We ran r2SCAN+rVV10 on monoclinic Cu10Ag12Li12Te3I32 (#3) and found that its formation energy from the elements is -0.54 eV atom⁻¹.

We ran r2SCANh on CaCdSn2As4 (I-4) and found that its formation energy from the elements is -0.38 eV atom⁻¹.

When orthorhombic Sc3BaO5 (#63) is calculated with DFT-r2SCAN, the formation energy from the elements is -3.44 eV atom⁻¹.

We ran r2SCAN+rVV10 on trigonal MgBi2O6 (#162) and found that its formation energy from the elements is -1.26 eV atom⁻¹.

When hexagonal CuTmO2 (#194) is calculated with DFT-HSE06, the formation energy from the elements is -2.57 eV atom⁻¹.

We ran DFT-r2SCAN on KNbO3 (P2/c) and found that its formation energy from the elements is -2.74 eV atom⁻¹. In the lab, KNbO3 (orthorhombic perovskite, Amm2) shows a formation enthalpy of -2.769 eV/atom (powder, 298 K, oxide melt solution calorimetry with thermochemical cycle).

When triclinic SnHf15O10N14 (#1) is calculated with DFT-r2SCAN, the formation energy from the elements is -2.46 eV atom⁻¹.

When trigonal NiRb2TeO6 (#164) is calculated with B3LYP, the formation energy from the elements is -1.20 eV atom⁻¹.